{"compound": "CO2", "space_group": "R-3c", "system": "at 4 GPa", "method": "LDA", "volume per atom [Å3/atom]": 10.4, "lab value": "CO2 (Pa-3) at ambient pressure: volume = 14.82 Å³/atom (150 K, diffraction)"}
{"compound": "Ca₂TaPt₄Si₃", "space_group": "P4̄m2, #115", "method": "optB88-vdW", "volume per atom [Å3/atom]": 18.3}
{"compound": "PdAu₂F₅", "space_group": "C2/m, #12", "system": "uniaxial strain ε = +1% along [100]", "method": "rev-vdW-DF2", "volume per atom [Å3/atom]": 16.1}
{"compound": "Cs₄Ca₄AsPSb₂", "space_group": "Aem2, #39", "system": "at a pressure of 1.5 GPa", "method": "PET-OMAD-S (machine-learned potential)", "volume per atom [Å3/atom]": 35.8}
{"compound": "W4Ge3Si5", "space_group": "Cm", "method": "PET-MAD-S 1.6 (machine-learned potential)", "volume per atom [Å3/atom]": 14.0}
{"compound": "Gd2BiO2", "space_group": "I4/mmm", "system": "-1% biaxial strain in the (001) plane", "method": "CHGNet 0.3.0 (machine-learned potential)", "volume per atom [Å3/atom]": 20.7}
{"compound": "Sr₂RhMnN", "space_group": "P4/mmm, #123", "method": "PBEsol", "volume per atom [Å3/atom]": 21.6}
{"compound": "CsBaI₃", "space_group": "Cmcm, #63", "method": "MACE-MPA-0 (machine-learned potential)", "volume per atom [Å3/atom]": 55.0}